Computed values

[r2SCAN] InAlN2 [Pna21], +2% strain along the [010] axis, no transverse cell relaxation: conduction-band effective mass = 0.21 m_e
[r2SCAN] B2 CuPd [Pm-3m]: cell volume per atom = 13.3 Å^3/atom; vs experiment: volume = 13.34 Å³/atom (diffraction)
[PBEsol] BiVO4 [P-1], at 5 GPa: cell volume per atom = 11.8 Å^3/atom; vs experiment: BiVO4 (Pbcn) at ambient pressure: volume = 13.51 Å³/atom (diffraction)
[LAK] La3Ti2N3O4 [I-4m2], +2% uniaxial strain along [110]: conduction-band effective mass = 0.55 m_e
[PET-OMAD-S (machine-learned potential)] GaAlN2 [P3m1], +1% biaxial strain in the (0001) plane: cell volume per atom = 11.1 Å^3/atom
[PBEsol] CdSnO3 [R32], (0001)-plane biaxial strain: +3%, cell clamped out of plane (remark: without LO-TO splitting): top zone-centre optical mode = 562 1/cm
[PBE+D3] 6H-CdI2 [P3m1]: cell volume per atom = 36.2 Å^3/atom; vs experiment: CdI2 (R-3m): volume = 35.47 Å³/atom (diffraction)
[PBEsol] SnSSe, sheet, both in-plane lattice constants changed by +2.4%: energy difference ΔE with respect to the unstrained lattice = 11.43 meV per atom, avg. in-plane σ2D (tension > 0) = 1.839 N/m
[PBEsol] AgCrF3 [I4/mcm], ferromagnetically ordered: density of states N(E) averaged over approximately EF ± 0.2 eV = 0.277 states/eV per atom, degree of spin polarisation around EF = 78.13 %, largest on-site spin moment = 3.493 Bohr magnetons
[PBEsol] Li2TaNbO6 [R-3]: directionally averaged hole effective mass (harmonic mean) = 1.800 m_e
[r2SCAN] CrMnTe2 [Pmma], optimized starting from Pmc2_1 (remark: doubtful: it relaxed to a cell whose proportions differ from the given one's by over 8%): cell volume per atom = 24.4 Å^3/atom
[PET-MAD-S 1.6 (machine-learned potential)] MgGa2GeN4 [Pmm2], (001)-plane biaxial strain: +2%, cell clamped out of plane: energy difference ΔE with respect to the unstrained lattice = 10.30 meV per atom, ⟨σ∥⟩ (tension positive) = 6.768 GPa
[r2SCAN] VSe2O6 [P21/c]: magnetization M = 0.11 μ_B/atom
[rVV10] Ga4TeSeS2 [P3m1]: lattice constant a = 3.841 Å, unit-cell parameter c = 15.91 Å, crystallographic density Dx = 4.489 g/cm^3, average nearest-neighbor distance ⟨dNN⟩ = 2.479 Å
[revPBE] In2PAs [F-43m] (remark: doubtful: it includes the strain energy of another functional's geometry): enthalpy of formation = -0.24 eV atom⁻¹
[HSE06@PBE] MgSn3O4 [P4mm]: theoretical bandgap = 1.74 eV